Computed values

Compound & Space group & System & Theory & Remark & Result & lab value \\
\hline
CaYRh$_4$Sn$_2$(11$\bar{2}$0) surface & P$\bar{6}$m2, No. 187 & 6.7 Å thin film & PBEsol & - & theoretical band gap 0.00 eV & - \\
Ca$_2$MnO$_4$ & Cmce, No. 64 & - & HSE06 & not the ground state & theoretical largest gap near E$_F$ 1.904 eV; theoretical gap between the highest occupied and lowest unoccupied levels 1.904 eV; maximum site-projected spin moment 2.865 μ_B & Ca2MnO4 (I41/acd): ordered moment 2.6 μB (for Mn, 1.5 K, neutron powder diffraction) \\
Fe$_4$CoPt$_3$(100) surface & I4/mmm, No. 139 & 3.8 Å thin film & r2SCAN & - & vacuum work function 4.71 eV & - \\
Mn4CuO8 & C2/m & - & PBEsol & - & lattice parameter along the a axis 9.814 Å; length of lattice vector b 5.619 Å; unit-cell edge length c 6.512 Å; ρ 4.944 g/cc; mean nearest-neighbour (NN) spacing 1.905 Å; lattice parameter β (conventional cell) 129.7 degrees & - \\
CrNi$_5$(101) surface & P4/mmm, No. 123 & 9.5 Å thin film & HSE12 & - & theoretical band gap 0.00 eV & - \\
LiInP$_2$O$_7$ & P2$_1$, No. 4 & zinc at the indium position (ZnIn), sublattice concentration 1/4 & r2SCAN & - & theoretical largest gap near E$_F$ 4.928 eV; theoretical gap between the highest occupied and lowest unoccupied levels 0.000 eV & - \\
MgY$_2$Pd$_3$Al$_4$ & P$\bar{4}$m2, No. 115 & copper at the palladium position (CuPd) (8-fold site), sublattice concentration 1/12 & PET-OMat-S (machine-learned potential) & - & energy of substitution 1.38 eV & - \\
TiVAl$_2$ & P4/mmm, No. 123 & scandium at the titanium position (Sc$_\text{Ti}$), sublattice concentration 1/9 & MACE-MPA-0 (machine-learned potential) & - & energy of substitution 0.36 eV & - \\
Ba$_2$Ag$_2$S$_2$Se & C2/m, No. 12 & - & r²SCAN+D4 & - & hole eff. mass (directional harmonic avg.) 0.839 m_e & - \\
(010) orthorhombic Ga$_{2}$MnO$_{8}$W surface & Cmmm & 10.0 Å thin film & PBEsol & - & E$_{vac}$ − E$_{VBM}$ 6.74 eV & - \\
Ge7Si4C3 & Cm & - & HSEsol & - & density of electronic states g(E) within roughly 0.4 eV on either side of the Fermi level 0.046 states/eV per atom & - \\
Mn$_4$Pt$_2$CuAg & C222, No. 21 & - & HISS & not the ground state & theoretical band gap 0.00 eV & - \\
MgVO$_3$ & Cmcm, No. 63 & - & AM05 & - & maximum site-projected spin moment 0.984 μ_B & - \\
Sc$_4$ZrN$_4$(100) surface & I4/m, No. 87 & 10.7 Å thin film & HISS & - & vacuum work function 2.27 eV & - \\
MgPb$_2$S$_2$Se & I4/mmm, No. 139 & neutral lead vacancy (VPb), relative to the pure elements, supercell of 30 atoms & PBEsol & - & formation energy 2.23 eV & - \\
IrPtGe$_2$(001) surface & P2$_1$/m, No. 11 & 6.2 Å thin film & BEEF-vdW & - & vacuum work function 4.69 eV & - \\